Computed values

At the DFT-r2SCAN level, BiCe₁₁O₂₄ (space group P2/m) shows a net spin moment of 0.00 μB per atom.
According to DFT-PBEsol, C₅Hf₂Sc₄ (space group C2/m) has a ρ of 6.51 g cm⁻³, a decomposition energy (negative if stable) of 68 meV/atom and a density of states at the Fermi level of 0.24 per eV per atom.
At the DFT-r2SCAN level, BeF₄Sr (space group I4₁/amd) (anion: F) shows a hydrolysis energy (forming HF) of 0.47 eV per H₂O.
According to DFT-r2SCAN, the (010) surface of Bi8In3IrTa3AsO28 (space group P1) (remark: perhaps lowered by a distortion) has a surface energy γ of 0.83 J/m².
At the DFT-r2SCAN level, K₂O₃Si (space group Cmcm) (spin polarization neglected) shows a ρ of 2.59 g cm⁻³ and a cohesion energy of 4.99 eV per atom. Measurements on K2O3Si (phase not stated) find a density of 2.27 g/cm³.
According to DFT-r2SCAN, Zn4Ta3NF20 (space group C2/m) has an average volume per atom of 15.6 Å³/atom.
According to r2SCAN+rVV10, ordered Ge₁₃Te₁.₅Se₀.₅ (space group Pm) has a formation energy from the elements of 0.01 eV per atom.
According to r2SCAN+rVV10, BiCaN (space group Pccm) has an average volume per atom of 20.8 Å³/atom.
At the the RPA on parting layers (on PBEsol's orbitals, with r2SCAN+D4's spacing and relaxation) level, LiBiO2(OH)2 (space group C2/m) shows an ACFDT-RPA exfoliation energy E_exf of 37.7 meV/Å².
According to r2SCAN+rVV10, with faces that a learned potential relaxed and DFT didn't, CoSn₈ (space group P6̄2m) (face: (0 0 1)) has a formation energy of a 5 nm nanoparticle from MLIP-relaxed slabs (no DFT relaxation) of 0.239 eV per atom.
According to vdW-DF3-opt2, AlGeTe (space group P-3m1) has a formation energy from the elements of -0.27 eV per atom.
According to r2SCAN+rVV10, P₂Zn (space group Pna2₁) has a compression modulus of 80 GPa. Experiment gives P2Zn (P43212) a bulk modulus of 62.91 GPa (listed as experimental).
According to DFT-r2SCAN, F₅KOTe (space group P4/nmm) has a formation energy from the elements of -2.20 eV per atom.
At the DFT-r2SCAN level, Cu₆GaGe (space group P6̄m2) shows a calculated band gap Eg of 0.00 eV.
According to DFT-r2SCAN, Zr3AsSe (space group Pnma) has a formation energy from the elements of -1.22 eV per atom.
According to r2SCAN+rVV10, P₁₅S₂ (space group P1) has a ρ of 2.50 g cm⁻³, a decomposition energy (negative if stable) of 26 meV/atom and a cohesion energy of 3.51 eV per atom.